Simulation summary

Compound & Space group & System & Functional & Remark & Result & experimental value \\
\hline
hexagonal GaB2 & P6/mmm, hexagonal & lattice parameters set to AlB2 values & PBEsol+SOC & - & density of states within about 0.2 eV of the Fermi level 0.137 states/eV per atom & - \\
MgCeSn & I4/mmm & +3% biaxial strain in the (100) plane & r²SCAN & - & density of states within about 0.2 eV of the Fermi level 0.443 states/eV per atom; spin polarisation near the Fermi level 39.98 %; largest spin moment on one atom 1.060 μB; energy relative to the unstrained cell 14.91 meV/atom; mean in-plane stress, positive in tension 2.714 GPa & unstrained MgCeSn (Pnma): ordered moment = 1.45 μB (for Ce, 2 K, neutron powder diffraction) \\
rhombohedral MoGeO2 & R-3m, rhombohedral & - & WC & doubtful & density of states within about 0.2 eV of the Fermi level 0.338 states/eV per atom & - \\
EuAl2GaSi & I4mm & - & LDA (VWN) & - & density of states within about 0.2 eV of the Fermi level 0.527 states/eV per atom; spin polarisation near the Fermi level 29.31 %; largest spin moment on one atom 6.666 μB & - \\
L12 TiIr3 & - & under 2 GPa & LDA & - & density of states within about 0.2 eV of the Fermi level 0.692 states/eV per atom; mean Fermi velocity 4.865 10⁵ m/s & - \\
orthorhombic Mg3Co2Cu & Cmmm, orthorhombic & - & HSE & - & density of states within about 0.2 eV of the Fermi level 0.288 states/eV per atom; shear modulus (Hill average) 63.00 GPa; Young's modulus (Hill average) 154.2 GPa; Poisson's ratio (Hill average) 0.224; longitudinal speed of sound in a polycrystal 5.913 km/s; transverse speed of sound in a polycrystal 3.526 km/s & - \\
rhombohedral Cd3Sn2Se2Te3 & R3m, rhombohedral & - & MS0 & - & density of states within about 0.2 eV of the Fermi level 0.172 states/eV per atom & - \\
D019 Fe3Ga & - & +0.8% [0001] uniaxial strain & LDA & - & density of states within about 0.2 eV of the Fermi level 1.092 states/eV per atom; spin polarisation near the Fermi level 14.84 %; largest spin moment on one atom 1.759 μB; energy relative to the unstrained cell 0.625 meV/atom; uniaxial stress, positive in tension 2.545 GPa & unstrained Fe3Ga (Fm-3m): ordered moment = 1.7 μB (for Fe) \\
orthorhombic MnIr & Pmma, orthorhombic & - & GGA-PBEsol & not the ground state; doubtful & density of states within about 0.2 eV of the Fermi level 0.843 states/eV per atom; mean Fermi velocity 3.927 10⁵ m/s & - \\
tetragonal La2CoCuC & P4/mmm, tetragonal & - & N12 & - & density of states within about 0.2 eV of the Fermi level 0.544 states/eV per atom & - \\
cubic TaW & Fd-3m, cubic & - & HSE & - & density of states within about 0.2 eV of the Fermi level 0.608 states/eV per atom; mean Fermi velocity 7.961 10⁵ m/s & - \\
Cu3Au-type ZnPt3 & - & lattice parameters set to MnPt3 values & r2SCAN+rVV10 & - & density of states within about 0.2 eV of the Fermi level 0.832 states/eV per atom; mean Fermi velocity 4.648 10⁵ m/s & - \\
orthorhombic La2PtSi3 & Imm2, orthorhombic & - & LDA & - & density of states within about 0.2 eV of the Fermi level 0.460 states/eV per atom & - \\
Ti3WZn2 & P4/mmm & - & HISS & - & density of states within about 0.2 eV of the Fermi level 0.509 states/eV per atom & - \\
L12 PtPd3 & Pm-3m, cubic & - & LDA & - & density of states within about 0.2 eV of the Fermi level 1.852 states/eV per atom; mean Fermi velocity 2.929 10⁵ m/s & - \\
rhombohedral In3GaPSb3 & R3m, rhombohedral & under 2 GPa & OFR2 & - & density of states within about 0.2 eV of the Fermi level 0.035 states/eV per atom & - \\